TaW6 in Fmmm | DFT (PBEsol) | ΔEf -0.04 eV per atom
CaCdF4 in P4/mmm | DFT (PBE) | volume 13.9 Å³ per atom
Mn3O7Sr in Pmmn | PBE+U | unit cell dimension a 5.364 Å | unit-cell parameter b 10.72 Å | unit-cell edge length c 5.280 Å
CuAu-ordered InGaSb2 in P-4m2, -4.5% biaxial strain in the (110) plane | DFT (PBE) | strain energy per atom 29.52 meV atom⁻¹ | avg. in-plane stress (+ = tension) -3.337 GPa
K3O8Ta in I-42m | WC | electron effective mass 1.51 m_0
Cu2CdSnTe4 in I-42m, at 1 GPa | PET-MAD-S 1.6 (machine-learned potential) | volume 29.7 Å³ per atom
Pb4SSe3 in P-6m2 | r2SCAN meta-GGA | electron effective mass 0.28 m_0
AgAlO12Sb4 in P2/m, +6.75% shear strain between [100] and [010] | DFT (PBEsol) | D(E) averaged from about 0.4 eV below to about 0.4 eV above EF 0.068 states/eV per atom | strain energy per atom 6.460 meV atom⁻¹ | shear stress τ 2.577 GPa
Ag2FeLuO4 in C2/m | SevenNet-0 (machine-learned potential) | Hill shear modulus 32.22 GPa | E_VRH 88.53 GPa | Poisson's ratio (Hill) 0.374 | aggregate compressional wave velocity VP 4.656 km s⁻¹ | S-wave velocity of the polycrystalline material 2.089 km s⁻¹ | ΘD (elastic) 288.6 K
zinc-blende aluminum phosphide in F-43m, on the lattice of GaP | GW (G0W0@LDA) | theoretical band gap Eg 2.36 eV [lab value: unstrained AlP (F-43m): band gap 2.45 eV (300 K, indirect absorption edge)]
GeLuPd in P6_3mc | PET-MAD-S 1.6 (machine-learned potential) | volume 18.6 Å³ per atom
Co7Ge6Hf4 in Im-3m | r2SCAN meta-GGA | theoretical band gap Eg 0.00 eV
PbGeC2 in P-4m2 | GW (G0W0@LDA) | theoretical band gap Eg 0.85 eV
GeN4Si2 in P2_1/m, +1% uniaxial strain along [001], other dimensions held | HSE06@PBE | theoretical lowest direct band-gap energy E_dir 4.993 eV
hafnium oxide in P4_2/nmc, -0.5% uniaxial strain along [001] | PET-OMat-S (machine-learned potential) | volume 11.2 Å³ per atom [lab value: unstrained HfO2 (P21/c): volume 11.53 Å³/atom (diffraction)]
InF3 in R-3c, started as R32 | HSE06 hybrid DFT (remark: doubtful: it includes the strain energy of another functional's geometry) | total energy with respect to the R-3c structure 0.15 meV atom⁻¹